AuIn2 in Fm-3m, cubic; PBEsol; volume: 23.3 A^3/atom [measured: volume 22.91 Å³/atom (diffraction)]
Mo2InGaO6 in Pm, monoclinic; HSE06 (remark: doubtful); calculated E_gap: 0.77 eV